Calculated properties

Formula & Space group & System & Functional & Remark & Result & observed \\
\hline
ordered Hf0.5Ti0.5Si (010) surface & Pmc21 & 10.3 Å thick layer & DFT (PBE) & - & work function 3.93 eV & - \\
ordered Ta0.6Nb0.4C & R-3m & neutral Ta vacancy defect (site 2 of 2), supercell size: 40 atoms & DFT (PBE) & - & DOS near E_F (about ±0.4 eV) 0.319 states/eV per atom & - \\
Au4 Ca1 O8 Sr1 & I-4 & - & PBE0 & - & theoretical widest band gap in the vicinity of the Fermi level 4.059 eV; theoretical HOMO-LUMO energy gap ΔE_HL 4.059 eV & - \\
Al1 As2 In4 P3 & R3m & - & HSE03 & - & theoretical energy band gap 1.05 eV & - \\
Cl1 Fe2 P1 & P4mm & - & PET-OMat-S (machine-learned potential) & doubtful: it includes the strain energy of another functional's geometry & formation energy from the elements -0.17 eV/atom & - \\
MnP-type PtSi (001) surface & - & 5.9 Å thick layer & DFT-LDA & - & work function 4.82 eV & PtSi (Pnma): work function 4.97 eV \\
Al4 As2 P1 Sb1 (010) surface & Cm & 10.2 Å thick layer & DFT (PBEsol) & - & IP 5.24 eV & - \\
Ge1 O4 Zr1 & C2/m & - & r2SCAN meta-GGA & - & volume per atom 13.0 A^3/atom & Ge1 O4 Zr1 (I41/a): volume 10.41 Å³/atom (diffraction) \\
As3 Ga2 In3 Sb2 & Cm & neutral In vacancy defect (next to 1 As and 3 Sb), 30-atom cell, chemical potentials of the pure elements & PBEsol+D3 & doubtful: it includes the strain energy of another functional's geometry & E_form 1.82 eV & - \\
Pb4 S1 Se2 Te1 & Cm & 2D slab, 2L & DFT-LDA & doubtful & electron affinity 3.74 eV & - \\
Al8 Ta1 Ti1 & P2/m & Ga-for-Al substitution (site 1 of 4), 1 in every 32 substituted & PET-MAD-S 1.6 (machine-learned potential) & - & ΔE_sub 0.16 eV & - \\
β-SiC (110) surface & - & 15.4 Å thick hydrogen-passivated film & HSE06@PBE & - & theoretical energy band gap 2.61 eV & bulk SiC (3C, F-43m): band gap 2.23 eV (300 K) \\